DFT results

* Al3InN4 (Cm), -1.5% uniaxial strain along [010]: DFT-r2SCAN cell length a 11.81 Å, length of lattice vector b 3.154 Å, lattice parameter c 5.600 Å, density ρ 4.536 g/cm3, average nearest-neighbor distance 1.911 Å, d_min(In–first shell) 2.079 Å
* Cd3Ga2O6 (R3m): DFT-PBEsol cell length a 3.322 Å, lattice parameter c 45.39 Å, density ρ 6.578 g/cm3, average nearest-neighbor distance 2.063 Å
* orthorhombic ZnAs, +2.4% uniaxial strain along [010]: DFT-PBE cell length a 5.689 Å, length of lattice vector b 7.500 Å, lattice parameter c 7.606 Å, density ρ 5.743 g/cm3, average nearest-neighbor distance 2.494 Å, d_min(As–first shell) 2.465 Å [experiment: ZnAs (Pbca): a = 5.661, b = 7.277, c = 7.56 Å (100 K, diffraction, on the paper's own axes)]
* Lu2GaScO6 (P-6m2): DFT (LDA) cell length a 3.447 Å, lattice parameter c 11.79 Å, density ρ 7.672 g/cm3, average nearest-neighbor distance 2.012 Å